Calculated properties

GaLuGd₂O₆ in Cmc2₁ by r2SCAN meta-GGA → density 8.12 g/cm³, energy above competing phases 18 meV/atom, cohesive energy 6.59 eV/atom
BaPtCl6 in R-3 by r2SCAN meta-GGA → net moment 0.00 μB per atom
YTlSe₂ in R-3m by r2SCAN meta-GGA → volume 29.3 Å³ per atom
Ba2Pt4Si in R3m by r2SCAN meta-GGA → energy of formation -0.93 eV per atom
2H-TaS2 in P63/mmc, no spin by r2SCAN+rVV10 → energy of formation -1.20 eV per atom [observed: TaS2 (P63/mmc): formation enthalpy = -354 kJ/mol (powder, Kubaschewski's thermochemical tables)]
CrK₂Cl₄ in C2/m by r2SCAN+rVV10 → density 2.06 g/cm³, cohesive energy 3.46 eV/atom
Bi₄In₂Pd₃ in P4/mmm by r2SCAN meta-GGA → theoretical band gap 0.00 eV
AlGaTe₅ in I-4 by r2SCAN meta-GGA → energy of formation -0.35 eV per atom
LuY2Ge2 in P4/mbm by r2SCAN meta-GGA (remark: the magnetic order is undecided) → net moment 0.06 μB per atom
L21 GaTaFe₂, non-spin-polarized by r2SCAN meta-GGA → bulk modulus 244 GPa
WCoB2 in Pnma by r2SCAN meta-GGA → net moment 0.04 μB per atom
Cs3Ta2Te6 in C222 by r2SCAN meta-GGA → energy of formation -0.85 eV per atom
NbVO4 in I41md by r2SCAN meta-GGA → net moment 0.33 μB per atom
HgMoO4 in C2/c by r2SCANh → volume 13.7 Å³ per atom [observed: volume = 13.58 Å³/atom (diffraction)]
NbU₃Sb₅ in P6₃/mcm by r2SCAN meta-GGA → energy of formation -0.60 eV per atom
K₂P₄O₁₁ in P1 by r2SCAN meta-GGA → volume 15.8 Å³ per atom
L12-ordered IrMn₃ by DFT (PBE) → theoretical band gap 0.00 eV [observed: band gap = 0 eV (L12 (AuCu3 type), metallic, no gap)]
Sc7NCl12 in R-3 by r2SCAN+rVV10 → energy of formation -2.31 eV per atom
MgBaAs₂S₅ in C2 by r2SCAN+rVV10 → net moment 0.00 μB per atom
Eu2Ga3Ge in P6/mmm by r2SCAN meta-GGA → density 6.92 g/cm³, energy above competing phases -13 meV/atom, cohesive energy 3.48 eV/atom, states at Fermi level 0.58 per eV per atom
MnKO₂ in P2₁/m by HSE06 hybrid DFT → volume 14.2 Å³ per atom
KGe₂N₃ in C2/c by r2SCAN meta-GGA → density 4.55 g/cm³, energy above competing phases -110 meV/atom, cohesive energy 4.14 eV/atom
GeH4 in I-43m by r2SCAN+D4 → net moment 0.00 μB per atom
FeNiF₆ in C2/m by r2SCAN+U → energy of formation -2.21 eV per atom